{"formula": "BaSr3Cl8", "sg": "Pm-3m", "xc": "DFT (PBEsol)", "mean atomic volume [A^3/atom]": 28.5}
{"formula": "BaSrTa₂N₂O₄", "sg": "I4̄2m", "xc": "DFT (PBE)", "mean atomic volume [A^3/atom]": 13.7}
{"formula": "Mg₂ZnCd₃O₆", "sg": "Cm", "xc": "DFT (LDA)", "mean atomic volume [A^3/atom]": 13.5}
{"formula": "rock salt GeC", "xc": "RPBE", "mean atomic volume [A^3/atom]": 10.6}
{"formula": "Al₂InGaN₄", "sg": "Cm", "xc": "PET-OMAD-S (machine-learned potential)", "mean atomic volume [A^3/atom]": 11.9}
{"formula": "demicheleite-(I) (BiSI)", "sg": "Pnma", "measured": "volume 29.62 Å³/atom (diffraction)", "xc": "PET-MAD-S 1.6 (machine-learned potential)", "mean atomic volume [A^3/atom]": 32.5}
{"formula": "Sn₃CSi₁₂", "sg": "I4̄m2", "xc": "PET-OMAD-S (machine-learned potential)", "mean atomic volume [A^3/atom]": 20.8}
{"formula": "In₂Ga₂P₃Sb", "sg": "Pm", "xc": "DFT (PBEsol)", "mean atomic volume [A^3/atom]": 24.6}
{"formula": "Bi2Te3-type In2Te3", "sg": "R-3m", "measured": "In2Te3 (F-43m): volume 35.18 Å³/atom (diffraction)", "xc": "PBE+D3(BJ)", "mean atomic volume [A^3/atom]": 30.0}
{"formula": "InGaAs₂", "sg": "P3m1", "xc": "DFT (r2SCAN)", "mean atomic volume [A^3/atom]": 25.6}
{"formula": "InGaSeTe", "sg": "R3m", "xc": "PET-OMAD-S+D3(BJ) (machine-learned potential)", "mean atomic volume [A^3/atom]": 27.6}
{"formula": "Cs₂LiGaF₆", "sg": "P3̄m1", "measured": "volume 17.20 Å³/atom (diffraction)", "xc": "DFT (LDA)", "mean atomic volume [A^3/atom]": 15.6}